| crystal | space group | system | theory | remark | result | experiment |
|---|---|---|---|---|---|---|
| MnCoAl2(110) surface | No. 123 | 4.0 Å film | SevenNet-l3i5 (machine-learned potential) | - | surface formation energy 1.88 J m-2 | - |
| Cd4SeS2Te | Pm | - | LDA | - | cell volume per atom 26.5 Å³/atom | - |
| NbOBrI | No. 5 | - | MACE-MPA-0+D3(BJ) (machine-learned potential) | - | cell volume per atom 26.2 Å³/atom | - |
| TaMoSe4 | No. 187 | neutral molybdenum on the selenium site (Mo_Se) (next to 3 Ta), 24-atom cell, from the pure elements | rev-vdW-DF2 | - | energy of formation 3.73 eV | - |
| Cs2KScH6 | No. 225 | - | AM05 | - | mean clamped-ion dielectric constant 3.287 | - |
| Ti | Fm-3m | (001) surface, 10.3 Å film | WC | doubtful: it includes the strain energy of another functional's geometry | surface formation energy 1.75 J m-2 | Ti (phase not stated): mean surface energy = 1.7 J/m² (high temperature, printed temperature unit doubtful) |
| AgAl3(001) surface | No. 12 | 4.8 Å film | PET-OMAD-S (machine-learned potential) | - | surface formation energy 0.85 J m-2 | - |
| ZrHfN2(110) surface | No. 123 | 11.3 Å film | PET-OMAD-S (machine-learned potential) | - | surface formation energy 1.43 J m-2 | - |
| YScTa2O8 | No. 3 | - | PBEsol | - | GH 49.87 GPa; Young's modulus E in the Hill approximation 133.0 GPa; highest Gamma-point phonon wavenumber of the calculated cell 810.4 1/cm; alloy formation enthalpy from the P2/c parent compounds YTaO4 and ScTaO4 21.51 meV atom⁻¹; Poisson's ratio from the Hill-averaged bulk and shear moduli 0.334; polycrystalline P-wave velocity 5.286 km/s | - |
| Pt4Se3S5 | - | 2D form | PBEsol | - | mean nearest-neighbour (NN) spacing 2.402 Å; thickness between the outermost atoms 2.782 Å; lattice parameter along the a axis 7.178 Å; cell parameter along the b axis 12.44 Å; average bond length from S to its 3 closest atoms 2.380 Å; average bond length from Se to its 3 closest atoms 2.492 Å | - |
| Li2Fe2CS | No. 99 | nitrogen on the carbon site (N_C), 1 in 4 | RPBE | doubtful | DOS near EF (about ±0.4 eV) 0.422 states/eV per atom | - |
| YInAlGaO6 | No. 146 | - | r²SCAN | - | directional harmonic mean hole mass ⟨1/mh*⟩⁻¹ 2.233 m_e; GH 90.20 GPa; Young's modulus E in the Hill approximation 230.2 GPa; C11 360.4 GPa; C12 166.7 GPa; C13 89.41 GPa | - |
| TiNbSi4 | No. 38 | neutral titanium vacancy (V_Ti), 30-atom cell | PBE | - | mean outward relaxation of the nearest neighbours around the defect -0.105 Å; maximum displacement of a host atom from its unrelaxed position 0.178 Å | - |
| L10 PdNi(110) surface | No. 123 | 5.6 Å film | RPBE | - | surface formation energy 1.47 J m-2 | - |
| InAl2P2As | P3m1 | (11-20) surface, 6.0 Å film | LDA | doubtful: it includes the strain energy of another functional's geometry | surface formation energy 0.97 J m-2 | - |
| HfSeTe | - | iodine on the tellurium site (I_Te) in a sheet, 25% I | PBEsol | - | thickness between the outermost atoms 3.426 Å; ⟨d⟩ from the doped site to its 3 NNs 2.925 Å; per-atom area change ΔA/A0 -0.621 % | - |
| H2CdO2 | No. 164 | fluorine on the oxygen site (F_O), under -1.6% of biaxial strain in the (0001) plane (on the ordered crystal's own axes), 1 in 12 | PBE+D3(BJ) | - | lattice parameter along the a axis 3.497 Å; unit cell dimension c 4.760 Å; average distance from the dopant site to its nearest neighbor 1.591 Å; volume change per atom 2.473 % | - |
| alpha-lithium metaaluminate | - | - | rigid-ion Morse (force field) | - | cell volume per atom 7.9 Å³/atom | LiAlO2 (P41212): volume = 10.52 Å³/atom (diffraction) |
| InGaNAs | No. 25 | silicon on the arsenic site (Si_As), under -2% of biaxial strain in the (100) plane (on the ordered crystal's own axes), 25% Si | rSCAN | - | DOS near EF (about ±0.4 eV) 0.139 states/eV per atom | - |
| Ga5AlN6 | Cm | Si substituting for Ga (site 2 of 5), 1 in 20 | PBEsol | doubtful: it includes the strain energy of another functional's geometry | substitution energy -0.03 eV | - |
| Ru2Pt(010) surface | No. 71 | 9.6 Å film | PBE | - | mean nearest-neighbour (NN) spacing 2.633 Å; film thickness t from the outermost nuclear positions 7.624 Å; shortest nearest-neighbor distance 2.592 Å | - |
| MoCoSi | No. 216 | - | AM05 | doubtful | DOS near EF (about ±0.4 eV) 1.083 states/eV per atom; degree of spin polarisation around EF 24.43 % | - |
| AuGaAl | No. 119 | silicon on the gallium site (Si_Ga), under +4.5% of biaxial strain in the (001) plane, 1 in 8 | PBEsol | - | lattice parameter along the a axis 4.450 Å; unit cell dimension c 5.653 Å; ⟨d⟩ from the doped site to its 10 NNs 2.869 Å; volume change per atom -0.637 % | - |
| rubidium hexaiodoplatinate(IV) (Rb2PtI6) | No. 225 | (111) surface, 19.3 Å film | r²SCAN | - | mean nearest-neighbour (NN) spacing 2.968 Å; film thickness t from the outermost nuclear positions 16.21 Å; shortest nearest-neighbor distance 2.693 Å | - |